vulcanite CuTe (Pmmn); PBE; formation energy from the elements: -0.1 eV per atom; vs experimental value: formation enthalpy = -0.1223 eV/atom (powder, 298 K, emf)
filled skutterudite CaFe4Sb12; optB86b-vdW; lattice parameter a: 9.142 Å; vs experimental value: a = 9.159 Å (polycrystal, powder X-ray diffraction)
perovskite potassium cobalt fluoride (Pm-3m); PBE+D3; mean atomic volume: 14 A^3/atom; vs experimental value: volume = 13.49 Å³/atom (diffraction)
triclinic Cs2In2(Te4O10)(TeO3)2 (P-1); vdW-DF2; lattice parameter a: 5.983 Å; cell parameter along the b axis: 7.950 Å; unit cell dimension c: 11.646 Å; unit-cell parameter α: 80.43 °; β: 89.31 °; unit-cell parameter γ: 68.35 °
monoclinic Sb5O7I (P21/c), on the r2SCAN+rVV10 structure; PBE0; computed direct gap Eg^dir: 4.27 eV; vs experimental value: optical gap = 3.3 eV (2MC, single crystal, 298 K, optical absorption edge)
CsCl-type TmAu (Pm-3m); RPBE; lattice parameter a: 3.588 Å; vs experimental value: a = 3.52 Å (diffraction)
ceria (CeO2) (Fm-3m); rev-vdW-DF2; lattice parameter a: 5.443 Å; vs experimental value: a = 5.41 Å (fluorite, X-ray diffraction)
KH3Se2O6 (Pbcn); B3LYP; computed direct gap Eg^dir: 6.67 eV; vs experimental value: optical gap = 4.9 eV (single crystal, 298 K, approximate value, optical absorption edge)
NdN (Fm-3m); r2SCANh (remark: 4f levels left out); computed direct gap Eg^dir: 0.72 eV
w-indium nitride; vdW-DF-cx; bulk modulus K: 133 GPa; vs experimental value: bulk modulus = 144 GPa (wurtzite, X-ray diffraction)
hexagonal YCo3B2 (P6/mmm); rVV10; lattice parameter a: 5.020 Å; unit cell dimension c: 3.036 Å; vs experimental value: a = 5.033 Å (298 K)
klockmannite copper(II) selenide; r²SCAN; formation energy from the elements: -0.2 eV per atom; vs experimental value: formation enthalpy = -39.6 kJ/mol (at 298 K, by calorimetry)
kesterite CZTS, on the r2SCAN structure; an optimally tuned hybrid with spin-orbit coupling; computed direct gap Eg^dir: 1.37 eV
orthorhombic manganese orthosilicate (Mn2SiO4) (Pnma); AM05; elastic stiffness c33: 235 GPa; elastic stiffness c44: 39.2 GPa; elastic stiffness c66: 28.1 GPa
monoclinic LiYbW2O8 (P2/c); B3LYP; spin contribution to the Yb magnetic moment: 0.98 μ_B
orthorhombic YNiSi3 (Cmmm); vdW-DF-cx; mean atomic volume: 16 A^3/atom; vs experimental value: YNiSi3 (Amm2): volume = 16.59 Å³/atom (diffraction)